DFT results

When Mn3CuPtNi7 (Pmmm) is calculated with DFT (PBEsol), the polycrystalline longitudinal sound velocity is 5.720 km/s, the transverse wave speed c_T in a polycrystalline solid is 3.108 km/s and the θ_D from elastic constants is 459.6 K.
We ran HSE06+D3(BJ) on C4Cl3CoO4Ge (#146) (remark: without LO-TO splitting) and found that its ω_max(Γ) is 2230 cm^-1.
We ran WC on TaC (#216) and found that its E_f is -0.1 eV atom⁻¹. As measured, TaC (Fm-3m) has a formation enthalpy of -144.1 kJ/mol (298 K).
We ran r2SCAN meta-GGA on In2GeSTe2 (P3m1) and found that its E_f is -0.3 eV atom⁻¹.
We ran r²SCAN-L on CaGe3Te4 (Pm) and found that its atomic volume is 29 Å3/atom.
When Sr4Al5La (#123) is calculated with MACE-MPA-0 (machine-learned potential), the C44 is 36.80 GPa, the polycrystalline Poisson's ratio ν (Hill average) is 0.195, the polycrystalline longitudinal sound velocity is 4.270 km/s, the transverse wave speed c_T in a polycrystalline solid is 2.628 km/s and the θ_D from elastic constants is 279.0 K.
We ran EAM (force field) on Fe2Co7Pt3 (#8) and found that its softest optical mode frequency at q = 0 (negative if unstable) is 54.88 cm^-1.
We ran r2SCAN meta-GGA on Ga4AlN2As3 (#160) (ε_[1-100] = +1%, uniaxial) and found that its electronic density of states near the Fermi level (within about 0.2 eV) is 0.060 states/eV per atom, its E_strain is 0.527 meV/atom and its uniaxial normal stress (compression negative) is 0.911 GPa.
We ran PET-OMat-S (machine-learned potential) on Ta2CoZn (#123) and found that its C44 is 99.05 GPa, its polycrystalline Poisson's ratio ν (Hill average) is 0.350, its polycrystalline longitudinal sound velocity is 4.216 km/s, its transverse wave speed c_T in a polycrystalline solid is 2.025 km/s and its θ_D from elastic constants is 273.8 K.
When C2H6N10S2 (#2) (at 3 gigapascals) is calculated with rVV10, the atomic volume is 10 Å3/atom.
We ran HSE06 hybrid DFT on ScTaP2 (#123) and found that its electronic density of states near the Fermi level (within about 0.2 eV) is 0.367 states/eV per atom and its mean Fermi velocity ⟨v_F⟩ is 9.106 10⁵ m/s.
When Hf4S (Pm-3m) is calculated with r2SCAN meta-GGA, the E_f is -0.5 eV atom⁻¹.
We ran DFT (PBEsol) on β′-MoO3 (#14) (at 3 gigapascals) and found that its atomic volume is 12 Å3/atom. Experiment gives MoO3 (P21/c) at ambient pressure a volume of 13.18 Å³/atom (diffraction).
When Ni3P2 (#115) (ε_[100] = +1%, uniaxial) is calculated with HSE06 hybrid DFT, the atomic volume is 12 Å3/atom.
When Co4AuSn5 (#123) (same cell size and shape as Co4AuGa5) is calculated with DFT (PBEsol), the optical reflectivity at a wavelength of 589 nm is 53.69 %, the real refractive index (589 nm) is 2.420, the optical extinction coefficient at a wavelength of 589 nm is 3.034, the real refractive index (193 nm) is 2.626 and the optical extinction coefficient at a wavelength of 193 nm is 2.363.
We ran r2SCAN meta-GGA on BaCdMnZn2As2O2 (#107) and found that its atomic volume is 18 Å3/atom.
When Fe4Cd3Ge (#123) is calculated with optB86b-vdW, the total magnetic moment per atom is 0.9 μ_B/atom.
We ran r2SCAN meta-GGA on SiGe3 (#115) and found that its softest optical mode frequency at q = 0 (negative if unstable) is 96.27 cm^-1.
We ran BLYP on LaNi4Co (Cmmm) and found that its total magnetic moment per atom is 0.4 μ_B/atom.
We ran rVV10 on C4H12Br6O4Ta2 (P-1) (-1.5% biaxial strain in the (001) plane) (remark: doubtful) and found that its CBM effective mass is 5.51 mₑ.
We ran PET-OMat-S (machine-learned potential) on Mg4MnSTe4 (#82) and found that its softest optical mode frequency at q = 0 (negative if unstable) is 59.27 cm^-1.
We ran r2SCAN meta-GGA on Cr2Se3 (#163) and found that its E_f is -0.8 eV atom⁻¹. In the lab, Cr2Se3 (γ) shows a formation enthalpy of -246.7 kJ/mol (298.15 K, from Gibbs energy at 453 K and calorimetric entropies, electrochemical cell).
We ran HSE06 hybrid DFT on D022 VPt3 (I4/mmm) and found that its atomic volume is 15 Å3/atom. Experimentally, it has a volume of 14.36 Å³/atom (diffraction).
When Sn5Se6 (R-3m) (on the lattice of Sn5Te6) is calculated with r²SCAN+rVV10, the electronic density of states near the Fermi level (within about 0.4 eV) is 0.469 states/eV per atom.
When LaRu3B2 (P6/mmm) is calculated with MS-B86bl, the E_f is -0.4 eV atom⁻¹.
We ran HSE06 hybrid DFT on AgGaO2 (#33) ((100) biaxial strain, ε = +0.5%) and found that its calculated band gap is 1.8 eV. In experiments on unstrained AgGaO2 (β, Pna21), the band gap is 2.1 eV.
We ran BLYP on Ga2B3NAs4 (R3m) and found that its calculated band gap is 0.0 eV.
When La4Ir3Zn (#25) is calculated with r2SCAN meta-GGA, the longest La–X distance (X = first-shell neighbor) is 3.409 angstrom.
We ran DFT (PBEsol) on CuZn5Ga4 (#166) and found that its atomic volume is 15 Å3/atom.
We ran r2SCAN meta-GGA on Mg2Cu (#225) and found that its atomic volume is 20 Å3/atom. Experimentally, Mg2Cu (Fddd) has a volume of 18.22 Å³/atom (diffraction).
We ran HSE06+D3(BJ) on C10H16N2O2 (#2) (at 1 gigapascals) and found that its calculated minimum vertical band gap is 4.164 eV.
When Ca2Rh (#140) is calculated with HSE06 hybrid DFT, the transverse wave speed c_T in a polycrystalline solid is 2.320 km/s and the θ_D from elastic constants is 260.4 K.